- Li2MgHfZrN4 [No. 156]: HSE06 calculated least direct gap 2.16 eV, calculated band gap with spin-orbit coupling 1.09 eV
- LiAgF4 [No. 36]: HSE06 calculated least direct gap 3.44 eV, calculated band gap with spin-orbit coupling 3.37 eV
- Sc6UO12 [R-3]: HSE06 calculated least direct gap 3.98 eV
- Cs2SrP2O6 [No. 166]: r2SCAN calculated least direct gap 6.11 eV
- MgZnO2 [No. 65]: r²SCAN+rVV10 calculated least direct gap 2.55 eV [expt.: MgZnO2 (alloy, P63mc): band gap 4.5 eV (film)]
- Sc7MoBr12 [No. 148]: HSE06 calculated least direct gap 0.42 eV
- Li3Cu2AlSi2S8 [P21]: HSE06 calculated least direct gap 2.27 eV, density 2.65 g/cm³, energy above competing phases 40 meV/atom
- Ca3CdZnAs2S2 [No. 160]: HSE06 calculated least direct gap 1.77 eV
- lithium fluoride [No. 62]: HSE06 calculated least direct gap 10.69 eV [expt.: LiF (Fm-3m): band gap 14.0 eV]
- BiAuO2 [No. 63]: r²SCANh calculated least direct gap 1.20 eV, density 10.16 g/cm³
- Ag2HfI6 [Fdd2]: HSE06 calculated least direct gap 2.57 eV
- Bi6Cu2ThO8I2Cl6 [No. 139]: HSE06+D3 calculated least direct gap 1.07 eV, calculated band gap with spin-orbit coupling 0.39 eV, density 7.88 g/cm³, energy above competing phases 24 meV/atom
- ZnRe2N4 [No. 194]: HSE06 calculated least direct gap 2.70 eV, calculated band gap with spin-orbit coupling 0.96 eV
- Ag2ScIn2TaS8 [No. 17]: r²SCAN+rVV10 calculated least direct gap 1.05 eV
- boric oxide [No. 193]: r2SCAN calculated least direct gap 5.92 eV
- bismuth trioxide [No. 205]: HSE06 calculated least direct gap 3.79 eV [expt.: Bi2O3 (β, tetragonal, P-421c): band gap 2.58 eV]